compound  space group  system  observed  functional  remark  result
Ga2Al2SiO8  C2/m  -  -  PBEsol  -  Debye characteristic temperature from elastic data 696.5 K
beta-NaFeO2-type lithium gallium disulfide (100)  -  13.1 Å thick  bulk LiGaS2 (orthorhombic Pna21): band gap = 4.15 eV (single crystal, optical absorption)  PBE0@PBE  -  calculated smallest valence-to-conduction band gap at the same k-point 4.363 eV
HfTi3N4  #65  Zr_Ti (site 2 of 2), biaxially strained by +1% in the (001) plane ({110} in cubic notation), 16.7% replaced by zirconium  -  PBEsol  -  a 6.115 Å; unit-cell parameter b 8.665 Å; unit-cell edge length c 3.079 Å; mean distance between the dopant and its 6 nearest neighbours 2.186 Å; volumetric strain based on volume per atom 1.963 %
zinc-blende AlAs  F-43m  Zn substituting for Al, 1 in 16  -  r2SCAN  doubtful  energy of substitution 1.40 eV
BaCaW2O8  #82  In_Ca, substitution level 1/4  -  HSEsol  -  calculated max. energy gap near EF 2.382 eV; calculated HOMO-LUMO energy gap ΔEHL 1.026 eV; cell spin magnetic moment 1 Bohr magnetons; highest spin moment of any atom 0.321 Bohr magnetons
SnGeO4  I-4m2  neutral O vacancy (next to 1 Ge and 2 Sn), 30-atom cell  -  PBE  -  mean radial shift ⟨Δr⟩ of the defect's first neighbours (negative if inward) -0.159 Å; maximum atomic displacement in the host lattice 0.396 Å
CsSeO4  I41/amd  (001) surface, 3.6 Å film  -  PBEsol  -  work function Φ 7.37 eV
YAlInN3  P3m1  (11-20) surface, 6.5 Å film  -  r2SCAN0  -  ionisation energy 4.67 eV